Calculated properties

crystal, symmetry, case, functional, remark, result, experimental value
Ba2ZrSnO6, "Fm-3m, cubic", at 4.5 gigapascals, r²SCAN, -, calculated E_gap 5.12 eV, "BaZr0.5Sn0.5O3 (alloy, Pm-3m) at ambient pressure: band gap 4.2 eV (UV-vis diffuse reflectance at room temperature)"
CdZn4SeTe4, "Imm2, orthorhombic", -, LDA, -, "speed of sound (shear waves, polycrystal) 2.036 km s⁻¹; Debye temperature from elastic constants 225.1 K", -
MoSe3, Imma, -, HSE06, -, DOS within ~0.2 eV of EF 0.554 states/eV per atom, -
Pb2CdSn2S5, "R-3m, rhombohedral", -, r2SCAN+SOC, -, volume 24.4 Å³ per atom, -
BeSiBiSb, Cc, -, PBEsol, doubtful: the gap is so narrow that the bands may be inverted, effective mass of electrons 0.29 m_e, -
Ge3Sn3Se2Te4, "C2/m, monoclinic", -, PET-MAD-S 1.6 (machine-learned potential), -, incompressibility 27 GPa, -
Rb5AgO2Te, "P4/mmm, tetragonal", -, PBEsol, -, calculated E_gap 1.30 eV, -
La2InSbTe6, "Cm, monoclinic", -, HSE06+D3(BJ), -, E_form -0.92 eV per atom, -
K2AcSbTe4, "P2/m, monoclinic", -, PBEsol, -, softest optical mode frequency at q = 0 (negative if unstable) 33.79 cm⁻¹; average electronic part of the relative permittivity 8.658; long-wavelength refractive index n∞ averaged over polarisation directions 2.942, -
RbKMgH4, I4mm, at 20 GPa, PBEsol, -, volume 10.9 Å³ per atom, -
In3B2As5, "R3m, rhombohedral", -, r²SCAN, -, density 5.491 g/cm³; average nearest-neighbor distance 2.333 Å; lattice parameter a 3.953 Å; unit-cell parameter c 49.66 Å; mean In-site bond distance (CN = 4) 2.561 Å, -
NiSe6Br2, P-1, -, r2SCAN+rVV10, -, density 4.921 g/cm³; average nearest-neighbor distance 2.313 Å; lattice parameter a 4.319 Å; length of lattice vector b 7.547 Å; unit-cell parameter c 7.989 Å; mean Ni-site bond distance (CN = 4) 2.305 Å, -
ErPtP, "F-43m, cubic", -, PET-OMat-S (machine-learned potential), -, Voigt–Reuss–Hill shear modulus 25.40 GPa; Young's modulus (Voigt–Reuss–Hill average) 70.95 GPa; elastic constant C11 153.9 GPa; elastic constant C12 94.88 GPa; elastic constant C44 22.99 GPa; ν_VRH 0.397, -
IrPS, "Pmn21, orthorhombic", -, r²SCAN, -, harmonic average of the effective mass of holes over crystal directions 0.410 m_e, -
ZrV5C6, "P4/mmm, tetragonal", -, r²SCAN, -, volume 9.7 Å³ per atom, -
LiIO3, P63, +1.6% biaxial strain in the (0001) plane, PBEsol+D3(BJ), -, calculated E_gap 3.72 eV, unstrained LiIO3 (P63): band gap 4.37 eV (298 K)